## monoclinic Sn$_{3}$InAu (space group Cc), biaxially strained by -0.5% in the (100) plane
PBE results
mean atomic volume: 26.1 Å3/atom

## trigonal Zn$_{2}$CdMgO$_{4}$ (space group P3m1), +2% strain applied along the [11$\bar{2}$0] axis
LDA results
orientationally averaged effective hole mass (harmonic average): 0.595 m_0

## hexagonal MoWS$_{2}$Se$_{2}$ (space group P$\bar{6}$m2), +1.5% strain along [1$\bar{1}$00], no Poisson relaxation
GFN1-xTB (tight binding) results
calculated minimum vertical band gap: 1.314 eV
lab value: MoWS2Se2 (alloy, P63/mmc): optical gap = 1.74 eV (nanostructure, UV-Vis absorbance)

## hexagonal MoSeTe (space group P$\bar{6}$m2)
MACE-MPA-0+D3(BJ) (machine-learned potential) results
lowest zone-centre optic mode frequency (negative when imaginary): 20.46 cm-1

## rhombohedral NbTaLi$_{2}$O$_{6}$ (space group R$\bar{3}$), +1% strain applied along the [1$\bar{1}$00] axis
PBEsol results
E(ε) − E(0): 0.630 meV per atom
applied uniaxial stress (σ > 0 for tension): 2.170 GPa

## orthorhombic TaScO$_{2}$ (space group Pnnm)
PBEsol results
length of lattice vector a: 4.942 Å
lattice constant b: 6.088 Å
lattice constant c: 2.831 Å
D$_{calc}$: 10.06 g cm⁻³
nearest-neighbor distance averaged over all atoms: 2.234 Å
minimum first-shell coordination distance d$_{min}$ of O: 2.234 Å

## cubic Ir$_{4}$InLiO$_{8}$ (space group F$\bar{4}$3m), biaxially strained by -1% in the (001) plane
PET-MAD-S 1.6 (machine-learned potential) results
mean atomic volume: 11.9 Å3/atom

## rhombohedral Fe$_{3}$CrCo$_{2}$O$_{8}$ (space group R$\bar{3}$m), biaxially strained by -0.75% in the (0001) plane
MACE-MPA-0 (machine-learned potential) results
E(ε) − E(0): 1.131 meV per atom
average in-plane stress (tensile positive): -2.139 GPa